First-principles data

According to PET-OMAD-S (machine-learned potential), rhombohedral TaHfC2 [R-3m] (remark: without LO-TO splitting) has a top zone-centre optical mode of 697 cm⁻¹.
At the vdW-DF level, WN [P63mc] (remark: without LO-TO splitting) shows a top zone-centre optical mode of 686 cm⁻¹.
At the DFT-PBE level, orthorhombic NbTaP2 [Imm2] (-0.8% biaxial strain in the (001) plane) (remark: without LO-TO splitting) shows a top zone-centre optical mode of 394 cm⁻¹.
At the DFT-r2SCAN level, cubic SnTe2 [Fd-3m] (remark: without LO-TO splitting) shows a top zone-centre optical mode of 169 cm⁻¹.
Experimentally, GeBi2Te4 (R-3m) has a highest zone-centre phonon of 152 cm⁻¹ (single crystal, 300 K, Raman scattering). At the DFT-PBE level, tetragonal GeBi2Te4 [I-4m2] (remark: without LO-TO splitting) shows a top zone-centre optical mode of 98 cm⁻¹.
At the SevenNet-0 (machine-learned potential) level, monoclinic IrCo3SiGe [Pm] (remark: without LO-TO splitting) shows a top zone-centre optical mode of 389 cm⁻¹.
At the PET-OMat-S (machine-learned potential) level, Sr2WMoO6 [Fm-3m] (remark: without LO-TO splitting) shows a top zone-centre optical mode of 771 cm⁻¹.
Measurements on Ge (Fd-3m) find a highest zone-centre phonon of 300 cm⁻¹ (at room temperature, by Raman spectroscopy, on intrinsic Ge). At the GFN1-xTB (tight binding) level, Ge-III (+1.2% uniaxial strain along [110]) (remark: without LO-TO splitting) shows a top zone-centre optical mode of 212 cm⁻¹.
In experiments on NbP (non-centrosymmetric body-centred tetragonal (NbAs type), I41md), the highest zone-centre phonon is 389.2 cm⁻¹ (single crystal, 300 K, polarized micro-Raman). At the DFT-PBEsol level, hexagonal NbP [P-6m2] (remark: without LO-TO splitting) shows a top zone-centre optical mode of 370 cm⁻¹.
According to DFT-r2SCAN, cubic Cs3AlF6 [Fm-3m] (remark: without LO-TO splitting) has a top zone-centre optical mode of 565 cm⁻¹.
According to DFT (LDA), rhombohedral Al2InBP4 [R3m] (on the lattice of InAl2BAs4) (remark: without LO-TO splitting) has a top zone-centre optical mode of 665 cm⁻¹.
According to GFN1-xTB (tight binding), monoclinic Sn2Ge3 [Cm] (remark: without LO-TO splitting) has a top zone-centre optical mode of 264 cm⁻¹.
According to Stillinger-Weber (force field), Hg2SeTe [P3m1] (+2% uniaxial strain along [11-20]) (remark: without LO-TO splitting) has a top zone-centre optical mode of 205 cm⁻¹.
At the MACE-MPA-0 (machine-learned potential) level, an isolated sheet of SnHfS4 (remark: without LO-TO splitting) shows a top zone-centre optical mode of 311 cm⁻¹.
According to PET-MAD-S 1.6 (machine-learned potential), δ-AuSn [P63/mmc] (remark: without LO-TO splitting) has a top zone-centre optical mode of 160 cm⁻¹.
Experiment gives CO2 (alpha-CO2 (cubic), Pa-3) a highest zone-centre phonon of 2344 cm⁻¹ (film, 65 K, infrared transmission spectroscopy). According to DFT-PBEsol, CO2 [P3221] (remark: without LO-TO splitting) has a top zone-centre optical mode of 1178 cm⁻¹.
At the DFT-PBE level, ScInN2 [C2] (remark: without LO-TO splitting) shows a top zone-centre optical mode of 564 cm⁻¹.
According to PET-MAD-S 1.6 (machine-learned potential), rhombohedral AlGaAsSb [R3m] (remark: without LO-TO splitting) has a top zone-centre optical mode of 329 cm⁻¹.
At the SevenNet-0 (machine-learned potential) level, K2PbSnF6 [P4/mmm] (remark: without LO-TO splitting) shows a top zone-centre optical mode of 362 cm⁻¹.
At the MACE-MPA-0 (machine-learned potential) level, trigonal YIn4As3N8 [P3m1] (remark: without LO-TO splitting) shows a top zone-centre optical mode of 580 cm⁻¹.
According to PET-MAD-S 1.6 (machine-learned potential), trigonal Ga2InP2As [P3m1] (at 4 GPa) (remark: without LO-TO splitting) has a top zone-centre optical mode of 377 cm⁻¹.
According to DFT-PBEsol, monoclinic SnGeSi4N8 [Pm] (remark: without LO-TO splitting) has a top zone-centre optical mode of 1056 cm⁻¹.
According to DFT-PBEsol, NbN [Fm-3m] (remark: without LO-TO splitting) has a top zone-centre optical mode of 408 cm⁻¹.
According to Stillinger-Weber (force field), rhombohedral ZnHgSeTe [R3m] (remark: without LO-TO splitting) has a top zone-centre optical mode of 291 cm⁻¹.